Simulation summary

Compound; Symmetry; Case; Method; Remark; Result; measured
C1 Pb1 Si1 Sn1; P3m1, no. 156; -; rev-vdW-DF2; -; atomic volume 23 Å3/atom; -
HfSiC2; P63mc; -; PET-OMAD-S (machine-learned potential); -; incompressibility 167 GPa; -
Ba1 Ge1 Hg1 Se4; Ama2, no. 40; [001]–[010] shear strain: +3.6%; LAK; -; reciprocal of the direction-averaged inverse hole effective mass 0.808 m0; -
Nb1 V1; Cmmm, no. 65; -; PBE; -; softest optical mode frequency at q = 0 (negative if unstable) 141.5 1/cm; -
Cl3 Fe1 Rb1; P63/mmc, no. 194; +1% isotropic strain within the (0001) plane; PBEsol; -; net magnetic moment μ 0.8 μB/atom; -
monoclinic caustic soda; -; -1% isotropic strain within the (001) plane; PBE; -; atomic volume 11 Å3/atom; unstrained NaOH (P21/m): volume = 10.98 Å³/atom (diffraction)
O9 Pb3 Ti2 Zr1; Cmmm, no. 65; -; PBE+U; doubtful; reciprocal of the direction-averaged inverse hole effective mass 0.468 m0; -
Cd1 Hg1 Se1 Te1; P3m1, no. 156; -; PBEsol; -; ΔEf -0.3 eV/atom; -